DFT results

hybrid DFT (HSE06) gives monoclinic Mg$_3$Zn$_3$GeO$_8$ (No. 12) a volume of 10.1 Å^3/atom.

optB88-vdW gives MgSc3Co2 (P4/mmm) a total magnetic moment per atom of 0.14 Bohr magnetons per atom.

MACE-MPA-0+D3(BJ) (machine-learned potential) gives fluorite-type SrCl2 (Fm-3m) (remark: without LO-TO splitting) a top zone-centre optical mode of 182 cm-1.

DFT-PBEsol gives Na2Li2CaP2 (R-3m) a Voigt–Reuss–Hill shear modulus of 29.03 GPa, a modulus of elasticity (Hill average) of 69.46 GPa, a second-order elastic constant C$_{11}$ of 90.03 GPa, a second-order elastic constant C$_{12}$ of 19.56 GPa and a second-order elastic constant C$_{13}$ of 21.07 GPa.

rVV10 predicts that trigonal TaWSe$_2$Te$_2$ (No. 156) has a volume of 24.7 Å^3/atom.

mBEEF gives hexagonal NaMgAs (No. 187) a formation enthalpy of -0.53 eV atom⁻¹.

hybrid DFT (HSE06) gives tetragonal BaSO$_4$ (barium sulphate) (No. 141) a calculated band gap of 7.27 eV.

DFT (r2SCAN) predicts that cubic Hg$_3$PbSe$_4$ (No. 215) has a volume of 32.0 Å^3/atom.

DFT-PBEsol predicts that Sr2LuAgF8 (I4/mmm) has an electron effective mass of 0.57 m_e.

PET-OMat-S+D3(BJ) (machine-learned potential) gives tetragonal Mg$_2$AgInSe$_4$ (No. 121) (at 3 gigapascals) a volume of 25.3 Å^3/atom.

EAM (force field) gives cubic Ni$_7$Au (No. 225) a lowest optical phonon frequency at Γ (imaginary shown as negative) of 92.69 cm-1.

PET-OMAD-S (machine-learned potential) gives rhombohedral ordered PbSnS$_{1.5}$Se$_{0.5}$ (No. 166) a volume of 25.4 Å^3/atom.

DFT-PBEsol gives orthorhombic Ti$_2$V$_2$CN$_3$ (No. 65) a density of states within about 0.2 eV of the Fermi energy of 0.522 states/eV per atom, a Voigt–Reuss–Hill shear modulus of 201.4 GPa, a modulus of elasticity (Hill average) of 496.1 GPa, a Poisson's ratio ν$_H$ in the Hill approximation of 0.232, a polycrystalline longitudinal sound velocity of 9.958 km/s and a v$_t$ (polycrystal) of 5.885 km/s.

DFT (r2SCAN) gives B2 NiAl (Pm-3m) (+2% uniaxial strain along [110]) a density of states within about 0.2 eV of the Fermi energy of 0.412 states/eV per atom, an average v$_F$ of 7.045 10⁵ m/s, an energy difference ΔE with respect to the unstrained lattice of 3.873 meV per atom and a uniaxial stress (+ tensile, − compressive) of 5.223 GPa.

DFT-PBEsol gives CrFeCoGe (F-43m) (remark: doubtful) an incompressibility of 207 GPa.

DFT (r2SCAN) gives monoclinic Ba$_2$Ca$_4$Se$_5$S (No. 5) a static ε$_r$ of 15.3.

DFT (r2SCAN) predicts that cubic Cu$_3$AsSe$_4$ (No. 215) has a density of states within about 0.4 eV of the Fermi energy of 0.437 states/eV per atom and a highest Γ-point phonon frequency of the simulation cell of 213.9 cm-1.

hybrid DFT (HSE06) predicts that TaWZr2C4 (P2/m) has a formation enthalpy of -0.71 eV atom⁻¹.

PET-OMat-S (machine-learned potential) predicts that tetragonal ordered Cd$_{0.25}$Hg$_{0.5}$Zn$_{0.25}$Te (No. 115) ((110)-plane biaxial strain: +1%) has a volume of 35.1 Å^3/atom.

DFT-PBEsol gives Hg3SSe2 (P3m1) (-2.4% uniaxial strain along [11-20], other dimensions held) (remark: without LO-TO splitting) a top zone-centre optical mode of 275 cm-1.

hybrid DFT (HSE06) predicts that tetragonal Cu$_2$CdSiSe$_4$ (No. 121) has a calculated band gap of 1.53 eV.

MACE-MPA-0 (machine-learned potential) gives tetragonal ZrTiPd (No. 129) ((001)-plane biaxial strain: -0.8%) a volume of 18.1 Å^3/atom.

DFT (r2SCAN) predicts that rhombohedral ordered Cd$_{0.4}$Hg$_{0.6}$S (No. 160) has a formation enthalpy of -0.47 eV atom⁻¹.

DD-r2SCANH predicts that InGaAl2P4 (P-42m) (+2.4% uniaxial strain along [001]) has a calculated band gap of 2.28 eV.

DD-r2SCANH gives MgCd2S3 (I-4m2) (+1% uniaxial strain along [001]) a calculated minimum vertical band gap of 3.282 eV.

PBEsol+D3(BJ) gives orthorhombic Ca$_2$BiSb$_2$ (No. 71) ((100)-plane biaxial strain: +2.4%) a volume of 28.6 Å^3/atom.

SevenNet-0+D3(BJ) (machine-learned potential) predicts that CaPdO3 (Cmcm) has a volume of 11.4 Å^3/atom.

DFT (LDA) predicts that monoclinic K$_3$NaSiCN$_4$ (No. 8) (remark: doubtful: it includes the strain energy of another functional's geometry) has a formation enthalpy of -0.45 eV atom⁻¹.

When unstrained Ag2CdSiS4 (Pmn21) is measured, the band gap is 2.56 eV (powder, diffuse reflectance). DFT (r2SCAN) gives wurtz-stannite Ag$_2$CdSiS$_4$ ((010)-plane biaxial strain: +2.4%) a calculated minimum vertical band gap of 1.446 eV.

HISS gives TaRu3Al2 (P4/mmm) (on the lattice of TaRu3In2) a density of states within about 0.2 eV of the Fermi energy of 0.240 states/eV per atom.

PET-MAD-S 1.6 (machine-learned potential) predicts that B5P2As2Sb (R3m) (remark: without LO-TO splitting) has a top zone-centre optical mode of 806 cm-1.

DFT (LDA) gives YAlF6 (Fm-3m) a volume of 15.2 Å^3/atom.